Compound  Space group  Case  Method  Atomic volume [Å³ per atom]  expt.
InSiSe3  P-31m  -  HSE06+D3  24  -
PbSnSe2  P4mm  -  vdW-DF3-opt2  28  -
strontium acetylide-II  C2/c  -  r2SCAN  19  volume = 19.25 Å³/atom (diffraction)
Sc2SiTe  Cmcm  -  r2SCAN  22  -
K3NaZn12O14  Pm  -  r2SCAN+rVV10  13  -
CsZr14Ga4Si8Sb2  Immm  -  r2SCAN  20  -
Zn5SCl4  I41/a  -  r2SCAN  33  -
Ca3Eu2C3P2  Pnma  -  r2SCAN  20  -
BaSrO2  P4/mmm  -  r2SCAN  19  -
Ag15AuHg3In5  C2/m  -  r2SCAN  19  -
AgPb7Al16Se16S16  P2  -  HSEsol  24  -
Y8C5  C2/m  -  r2SCAN  21  -
LaRh2As  Pnma  -  r2SCAN+rVV10  18  -
ZnPdF6  R-3  -  r2SCAN0  12  volume = 12.10 Å³/atom (diffraction)
Ba4RuZn  F-43m  NSP calculation  r2SCAN  36  -
Bi3AsSe3  P21/m  -  r2SCAN+rVV10  30  -
Be4PoSe3  Pmn21  -  r2SCAN+rVV10  19  -
Cs4Ta7Se14  P-6  -  r2SCAN  27  -
Ba2CaCu2Si2  R-3m  -  r2SCAN+rVV10  28  -
MgZn2O3  Cmc21  -  r2SCAN  12  -
Ra2Hf6N9  P21/c  -  r2SCAN  15  -
Ba2Pt3O8  C2/m  -  r2SCAN  15  -
V7N9  P-31m  -  r2SCAN  9  -
AgMg2InS4  Pmn21  -  r2SCAN  24  -